Calculated properties

InKO₂ in P6₃/mmc, (112̄0) face, thickness t = 6.6 Å by HSE06 => E_vac − E_CBM 1.7 eV
MoNi₂Si₂ in P4/mbm, As replacing Si, 1/12 substitution by r²SCAN+SOC (remark: doubtful: it includes the strain energy of another functional's geometry) => ΔE_sub 1.4 eV
GeRh₅Sc₆ in Immm, neutral Rh vacancy (site 3 of 3), 24-atom cell, chemical potentials of the pure elements by r²SCAN+D3(BJ) => E_f 2.2 eV
AuSnBi2 in P4/nmm by HSE06 => DOS within ~0.4 eV of EF 0.479 states/eV per atom
RuTa₃ in Fm3̄m, (110) face, thickness t = 9.0 Å by TASK => DOS within ~0.2 eV of EF 0.814 states/eV per atom
BeHgS₂ in I4̄2d, (110) face, thickness t = 7.7 Å by PBEsol => E_vac − E_CBM 4.0 eV
PbS₂Sn in C2/m, (010) face, thickness t = 8.2 Å by HISS => calculated min. direct gap 2.183 eV
AlFeH₆Na in P312, neutral F interstitial, 72-atom host supercell by LDA => net spin magnetic moment per cell 1 μ_B
F₂O₂U in R3̄m, two-dimensional (2D) nanosheet, 3L by HISS => ionisation energy 11.2 eV
CsHO in Pnma, (100) face, thickness t = 8.8 Å by HSE06 => calculated electronic band gap 3.9 eV
triclinic BiNbO₄, Pt replacing Nb (site 1 of 2), 1/4 substitution by PBEsol => ΔE_sub 8.4 eV
ScTiIr in P-62m, (10-10) surface, 15.0 Å film by LDA => E_vac − EF 2.9 eV
MnZnFe4O8 in F-43m, Cd substituting for Fe, 1 in 8 by r2SCAN => net spin magnetic moment per cell 44 μ_B, largest single-site spin moment (m_max) 4.188 μ_B
Mo₃NbS₄Se₄ in P6̄m2, Sb replacing Mo (next to 3 S and 3 Se), 8.33% Sb-doped by optB88-vdW => DOS within ~0.4 eV of EF 0.308 states/eV per atom
Rh3Zn2Sb in P-3m1, (11-20) surface, 6.5 Å film by WC => DOS within ~0.2 eV of EF 0.611 states/eV per atom
CdPb₂Te₃ in Immm, neutral Pb vacancy, 30-atom cell, chemical potentials of the pure elements by PBEsol => E_f 1.6 eV
MnRh₂Sc in Fm3̄m, (110) face, thickness t = 4.4 Å by PBEsol => E_vac − EF 4.0 eV
AgAlTe₂ in I4̄2d, vanadium replacing Ag, 1/8 substitution by r²SCAN+D3(BJ)-ATM (remark: doubtful) => calculated largest gap near EF 0.506 eV [experimental value: undoped AgAlTe2 (I-42d): band gap = 2.27 eV (300 K, room-temperature measurement quoted from Tell et al.)]
PdZrSb2 in P4/nmm, (100) surface, 8.5 Å film by r2SCAN => DOS within ~0.2 eV of EF 0.648 states/eV per atom
Ba₂S₈Sn₃ in C2/m, neutral Sn vacancy (site 2 of 2), 26-atom host supercell by rev-vdW-DF2 => calculated largest gap near EF 0.707 eV, calculated energy gap between occupied and unoccupied states 0.707 eV
CuIr₃Zn₄ in I4/mmm, Li replacing Zn, 6.25% Li-doped by r²SCAN+SOC => DOS within ~0.4 eV of EF 0.451 states/eV per atom
W3Rh5 in Amm2 by mBEEF => DOS within ~0.4 eV of EF 0.726 states/eV per atom
AgCaS₄Ta in Cmcm by r2SCAN => a 7.671 angstrom, length of lattice vector b 11.36 angstrom, c lattice constant 8.116 angstrom
Al₇Ba₃Mg₂ in C2/m, Li replacing Mg, 1/6 substitution by HSE06 (remark: doubtful) => ΔE_sub -0.1 eV
MnPRb in P4/nmm by r2SCAN => cell volume per atom 28 Å³ per atom
Ag₅In₄ in P1̄, (001) face, thickness t = 8.8 Å by HSE06 => E_vac − EF 4.1 eV
Pd₂PtZn₃Zr₃ in P6̄2m, (101̄0) face, thickness t = 18.5 Å by LDA => DOS within ~0.2 eV of EF 0.787 states/eV per atom
Ga₂Se₃ in C2/m, neutral Se vacancy (site 1 of 3), Ga-rich limit, 30-atom supercell by MACE-MPA-0+D3(BJ) (machine-learned potential) => E_f 1.5 eV
MoCoGe4 in Pmc21, (010) surface, 16.1 Å film by HISS => DOS within ~0.2 eV of EF 0.431 states/eV per atom
Hf₅N₆Nb in R32 by PBEsol+DMFT => largest screened d-shell local moment in the paramagnetic phase 0.097 μ_B, largest equal-time local magnetic moment of any d shell 1.591 μ_B
Al₂In₃Ti₃ in P6̄2m by PET-OMat-S (machine-learned potential) => Hill-averaged shear modulus GH 49.78 GPa, Young's modulus (Voigt–Reuss–Hill average) 124.8 GPa, c11 131.8 GPa, c12 54.31 GPa, c13 61.51 GPa, c33 145.2 GPa
GeNa₂PbSe₄ in Cm, neutral Pb-on-Se antisite (site 2 of 3), 32-atom cell, chemical potentials of the pure elements by PBEsol => E_f 2.2 eV